Computed values

r²SCAN run on SmNiSb2 (P4/nmm) finished: density = 8.16 g/cm³, energy above competing phases = 50 meV/atom, states at Fermi level = 0.59 per eV per atom
PBEsol run on hexagonal Sr₂Ir₂I (P-6m2) (remark: the magnetic order is undecided) finished: largest atomic moment = 0.13 μB, magnetisation = 0.02 T, size of the spin polarisation at Fermi level = 5 %, lead of parallel spins over the best other order = 1 meV per magnetic atom
HSE06 run on orthorhombic aluminium tantalate (Cmmm) finished: theoretical band gap = 3.49 eV
Our DFT code (PBE, five facets) run on TiOs (B₂) structure at a richness in osmium of 1 finished: share of {100} facets = 8.33 %, mean work function = 4.03 eV
r²SCAN+rVV10 run on LaCuPb (P63/mmc) finished: net magnetic moment = 0.00 μB per atom
r²SCAN run on cubic In₂Ti₂O₇ (Fd-3m) finished: density = 5.91 g/cm³, energy above competing phases = 111 meV/atom, cohesive energy = 5.64 eV/atom
r²SCAN run on TlNi2S2 (I4/mmm) finished: theoretical band gap = 0.00 eV [expt.: band gap 0 eV (ThCr2Si2-type tetragonal, metallic, no gap)]
r²SCAN+rVV10 run on TlBiO2 (I-4m2) finished: formation energy = -1.03 eV per atom
r²SCAN+rVV10 run on tetragonal ZnInAlSe₄(102) slab (I-4) finished: semilocal ionisation energy = 6.50 eV, semilocal electron affinity = 4.53 eV
r²SCAN run on brizziite (sodium metaantimonate), face: (0 0 1) finished: mean surface energy of the equilibrium shape = 0.67 J/m², share of the equilibrium shape on its main form of face = 46 %, flatness of the equilibrium shape = 2.97, elongation of the equilibrium shape = 1, sphericity of the equilibrium shape = 0.77, formation energy of a 5 nm particle = -1.705 eV per atom
VASP (PBEsol with hybrid band edges) run on Si:Ga (N_Ga = 10^19.8 cm⁻³, T_growth = 680 °C) (remark: in holes, at the solubility limit) finished: log10 of the doping limit per cm³ = 18.78
r²SCAN run on tetragonal RbAlSi(001) slab (P4/nmm) finished: surface energy = 0.06 J/m²
r²SCAN run on monoclinic strontium tetrafluoroberyllate (P2₁/c) finished: volume = 12.3 Å³ per atom
PBEsol run on 10-µm-thick wurtzite Al₃GaN₄ drift layer doped at 8×10¹⁵ cm⁻³ finished: energy above the binaries = 4.5 meV per atom
r²SCAN with spin-orbit coupling run on Sr3Sb2O3 (P63) finished: valley splitting of the valence edge in r2SCAN = 180 meV
r²SCAN+rVV10 run on cubic ZrTeS (P2₁3) finished: density = 5.47 g/cm³, energy above competing phases = 85 meV/atom, cohesive energy = 5.20 eV/atom
r²SCAN+rVV10 run on Li2PdCl6 (C2) finished: theoretical band gap = 1.49 eV
PBE run on tetragonal CsIr₂PS(001) slab (I4mm), alternative termination finished: surface energy = 0.36 J/m²
r²SCAN run on hexagonal Gd₃Sc₃OsPd₂ (P-62m) finished: formation energy = -0.55 eV per atom
r²SCAN run on tetragonal CaHf₂Pd₂ (I4/mmm) finished: density = 9.91 g/cm³, energy above competing phases = -13 meV/atom, cohesive energy = 5.21 eV/atom, states at Fermi level = 0.56 per eV per atom
HSE (33% exact exchange) defect energies in mass action run on zinc-doped GaSb containing 5 mol% GaAs, with a dopant concentration of 10^20.3 cm⁻³, after growth in 10^−1 bar of hydrogen at 500 °C and anion share 0.6 followed by annealing at 400 °C finished: log10 of the holes per cm³ = 20.30, log10 of the solubility per cm³ = 20.35, supersaturation = -0.0295 eV
r²SCAN+rVV10 run on perovskite strontium hafnium sulfide(101) slab finished: surface energy = 0.84 J/m²
an estimate of the light of Eu²⁺ (r²SCAN+U ΔSCF, scaled to measurement, and a learned potential's force constants for a structure that it relaxed and DFT didn't) run on CsKSi2H6 (R-3m) finished: estimated energy of Eu²⁺'s 5d-4f emission = 2.12 eV
HSE06 run on tetragonal AgZn₂InS₄ (I-4) finished: theoretical band gap = 2.14 eV [expt.: Ag0.5In0.5ZnS2 (alloy): optical gap 1.95 eV (solid solution of ZnS and AgInS2)]